First-principles data

Ti4Ga2AlGe5 (space group I-4m2, #119)
functional: r2SCAN
mean net atomic charge of Ti from Bader analysis: 1.26 e
mean net atomic charge of Ga from Bader analysis: -0.57 e
mean net atomic charge of Al from Bader analysis: 0.96 e
mean net atomic charge of Ge from Bader analysis: -0.97 e

KAg2BiCl6 (space group R3, #146)
functional: r2SCAN+rVV10
average volume per atom: 27 Å3/atom

Ti2Zn3Ga3 (space group Pmmm)
functional: r2SCAN
mean Ti Bader volume: 10.9 Å³
mean Zn Bader volume: 15.0 Å³
mean Ga Bader volume: 17.0 Å³

W2Ir3Zn (space group P4/mmm, #123)
functional: r2SCAN
remark: metallic, and in good metals electrons carry most of the heat
κel at room temperature from the Wiedemann–Franz relation: 80 W/m·K
bulk modulus divided by modulus of rigidity: 1.83
speed of longitudinal sound waves: 5.16 km s⁻¹
speed of sound (transverse waves): 2.90 km s⁻¹
average sound velocity: 3.23 km s⁻¹
Debye temperature: 394 K
lower limit of lattice thermal conductivity: 1.0 W/m·K

C18H10Ca2CuO14 (space group P-1)
functional: r2SCAN+rVV10
me* (DOS): 15 m_0
CB effective density of states at room temperature: 1.4e+21 cm^-3
CB1–CB2 separation within the CBM spin channel: 1.22 eV
absolute energy difference between the majority- and minority-spin conduction band edges: 1.22 eV
effective mass (holes): 21 m_0
hole density-of-states effective mass: 8.6 m_0

Rb2AgCaCl5 (space group Cmc2_1, #36)
functional: r2SCAN+rVV10
electric field gradient Vzz at Ag: 9.69 ×10²¹ V/m²
η of the EFG at Ag: 0.60
electric field gradient Vzz at Ca: 1.24 ×10²¹ V/m²
η of the EFG at Ca: 0.14
absolute value of the nuclear quadrupole coupling constant of calcium: 1.23 MHz
position of the highest-frequency peak in the calcium NQR spectrum: 0.262 MHz

monazite-type BiPO4 (space group P2_1/c, #14)
functional: r2SCAN
r2SCAN band gap before spin-orbit correction: 4.44 eV
experimental value: band gap 4.49 eV (powder, diffuse reflectance)

KBe2H5 (space group C2, #5)
functional: r2SCAN
electric field gradient Vzz at K: 1.13 ×10²¹ V/m²
η of the EFG at K: 0.23
absolute value of the nuclear quadrupole coupling constant of potassium: 1.65 MHz
position of the highest-frequency peak in the potassium NQR spectrum: 0.830 MHz
electric field gradient Vzz at Be: -0.47 ×10²¹ V/m²
η of the EFG at Be: 0.30

TiTaCo2Ir2Zn2 (space group P-4m2, #115)
functional: r2SCAN
stiffness coefficient c11: 346 GPa
stiffness coefficient c12: 105 GPa
stiffness coefficient c13: 188 GPa
stiffness coefficient c33: 264 GPa
stiffness coefficient c44: 124 GPa
stiffness coefficient c66: 36.0 GPa

Rb2Na2BaBi2 (space group R-3m, #166)
functional: r2SCAN+rVV10 shifted to the HSE06 gap
refractive index at 589 nm (E ⊥ c): 3.93
refractive index at 589 nm for light polarized along c: 3.68

TlCdBr2F (space group P2_1/m, #11)
functional: r2SCAN
r2SCAN band gap before spin-orbit correction: 3.69 eV

KTlHgF6 (space group P312)
functional: r2SCAN
mean K Bader volume: 20.8 Å³
mean Tl Bader volume: 15.4 Å³
mean Hg Bader volume: 19.3 Å³
mean F Bader volume: 17.7 Å³